Calculated properties

r2SCAN meta-GGA run on rhombohedral Ba2 O9 Ru3 Sr1 (space group R-3m, No. 166) finished: mean atomic volume = 13.4 A^3/atom
vdW-DF2 run on orthorhombic N5 Sc4 Ta1 (space group Immm, No. 71) finished: mean atomic volume = 11.8 A^3/atom
r²SCAN+D3(BJ) run on triclinic ordered Sn0.5Ge0.5SeS (space group P1, No. 1) finished: mean atomic volume = 27.8 A^3/atom
HSE06 hybrid DFT run on cubic Ba2 Cr1 Nb1 O6 (space group Fm-3m, No. 225) (remark: not the ground state) finished: mean atomic volume = 12.9 A^3/atom
r2SCAN meta-GGA run on monoclinic Cu1 In1 S1 Te1 (space group Cc, No. 9) finished: mean atomic volume = 25.4 A^3/atom
r2SCAN meta-GGA run on Y3Pd3Zn2Cd (space group Amm2) finished: mean atomic volume = 20.2 A^3/atom
PET-OMAD-S (machine-learned potential) run on tetragonal lanthanum vanadate (LaVO4) (space group P4/nbm, No. 125) finished: mean atomic volume = 13.5 A^3/atom; vs expt.: LaVO4 (P21/c): volume = 13.91 Å³/atom (diffraction)
r2SCAN meta-GGA run on triclinic ordered Zn2Si2Bi3Sb0.5P0.5 (space group P1, No. 1) finished: mean atomic volume = 28.4 A^3/atom